{"formula": "La4Tc3O12(10-17)", "sg": "R-3, No. 148", "xc": "DFT (r2SCAN)", "surface formation energy [J/m^2]": 1.26}
{"formula": "CuTi4N3", "sg": "P63/mmc", "xc": "DFT (r2SCAN)", "magnetic moment per atom [μB/atom]": 0.00}
{"formula": "Mn4Pd(310)", "sg": "I4/m, No. 87", "xc": "DFT (r2SCAN)", "surface formation energy [J/m^2]": 1.63}
{"formula": "r-BS", "sg": "R-3m, No. 166", "xc": "diffusion Monte Carlo on cohesion (with LDA's fixed nodes)", "DMC atomization energy per atom [eV/atom]": 5.00}
{"formula": "SrWBS5", "sg": "P21/c", "xc": "DFT (r2SCAN)", "magnetic moment per atom [μB/atom]": 0.00}
{"formula": "Be2B2O5", "sg": "C2, No. 5", "xc": "r2SCAN with spin-orbit coupling", "spin splitting at the top of the valence band with the r2SCAN meta-GGA [meV]": 2, "CB-edge spin splitting Δc from r2SCAN [meV]": 0.000, "r2SCAN k-linear spin-splitting coefficient at the CBM [eV Å]": 0.00, "Rashba contribution to the spin texture at the conduction band edge (r2SCAN) [%]": 0.00, "valley splitting Δv of the valence band edge at the r²SCAN level [meV]": 2}
{"formula": "Al4Ge3", "sg": "Amm2, No. 38", "xc": "DFT (r2SCAN)", "ρ [g cm⁻³]": 4.08, "energy relative to competing phases [meV/atom]": 18, "cohesive energy of the solid [eV/atom]": 3.70, "total DOS at the Fermi energy [per eV per atom]": 0.23}
{"formula": "Ga2Sn2O3", "sg": "P1, No. 1", "xc": "r2SCAN+rVV10", "volume per atom [Å3/atom]": 15.2}
{"formula": "Ca2ReO4", "sg": "Pbca", "case": "(010) surface", "xc": "DFT (r2SCAN)", "surface formation energy [J/m^2]": 1.32}
{"formula": "CdPo(100)", "sg": "P42/mnm, No. 136", "xc": "DFT (r2SCAN)", "surface formation energy [J/m^2]": 0.12}
{"formula": "Cr2SbO6", "sg": "P42/mnm, No. 136", "xc": "r2SCAN+U", "largest local moment [μB]": 2.16, "spontaneous magnetization [T]": 0.63, "abs(P(EF)) [%]": 100, "E(lowest non-FM order) − E(FM) [meV per magnetic atom]": 25}
{"formula": "pyrite-type NiS2", "sg": "Pa-3", "xc": "r2SCAN+rVV10", "largest local moment [μB]": 1.28, "spontaneous magnetization [T]": 0.00, "E(lowest non-FM order) − E(FM) [meV per magnetic atom]": -92, "measured": "ordered moment = 1.205 μB (for Ni, 1.5 K, time-of-flight neutron powder diffraction)"}
{"formula": "TmFePd6", "sg": "Fm-3m", "xc": "DFT (r2SCAN)", "volume per atom [Å3/atom]": 15.5}
{"formula": "BaSc2(SeO3)4", "sg": "P-1, No. 2", "xc": "r2SCAN+rVV10", "shear modulus of elasticity [GPa]": 24, "Young's modulus E [GPa]": 62}
{"formula": "BaCo2N2", "sg": "P-3m1, No. 164", "xc": "DFT (r2SCAN)", "shear modulus of elasticity [GPa]": 62, "Young's modulus E [GPa]": 157}
{"formula": "HfMo2Mn", "sg": "Fm-3m, No. 225", "xc": "DFT (r2SCAN)", "largest local moment [μB]": 3.02, "spontaneous magnetization [T]": 0.00, "abs(P(EF)) [%]": 0.00, "E(lowest non-FM order) − E(FM) [meV per magnetic atom]": -7}
{"formula": "Bi2PtO6", "sg": "P312", "xc": "r2SCAN+rVV10", "E_form [eV/atom]": -1.00}
{"formula": "AlPO4", "sg": "I4/m, No. 87", "case": "compare: structure", "xc": "RPBE", "RPBE band gap [eV]": 2.07, "measured": "AlPO4 (phase not stated): optical gap = 8.1 eV"}
{"formula": "LaHfSbO5", "sg": "C2/m, No. 12", "xc": "r2SCAN+rVV10", "ρ [g cm⁻³]": 7.53, "energy relative to competing phases [meV/atom]": 141, "cohesive energy of the solid [eV/atom]": 6.50}
{"formula": "HfB", "sg": "Cmcm, No. 63", "xc": "DFT (r2SCAN)", "ρ [g cm⁻³]": 12.18, "cohesive energy of the solid [eV/atom]": 7.05, "total DOS at the Fermi energy [per eV per atom]": 0.393, "measured": "HfB (phase not stated): density = 12.8 g/cm³"}
{"formula": "LaMg2MnGaP4", "sg": "P3, No. 143", "xc": "r2SCAN+rVV10", "E_form [eV/atom]": -0.81}
{"formula": "Y3Au2Ga9", "sg": "Immm", "xc": "DFT (r2SCAN)", "ρ [g cm⁻³]": 8.11, "energy relative to competing phases [meV/atom]": 19, "cohesive energy of the solid [eV/atom]": 3.78, "total DOS at the Fermi energy [per eV per atom]": 0.28}
{"formula": "Ba2Sc2Se5", "sg": "Ima2, No. 46", "xc": "DFT (r2SCAN)", "volume per atom [Å3/atom]": 31.2}
{"formula": "Ni2Sb2Te5", "sg": "P3m1, No. 156", "xc": "r2SCAN+rVV10", "magnetic moment per atom [μB/atom]": 0.00}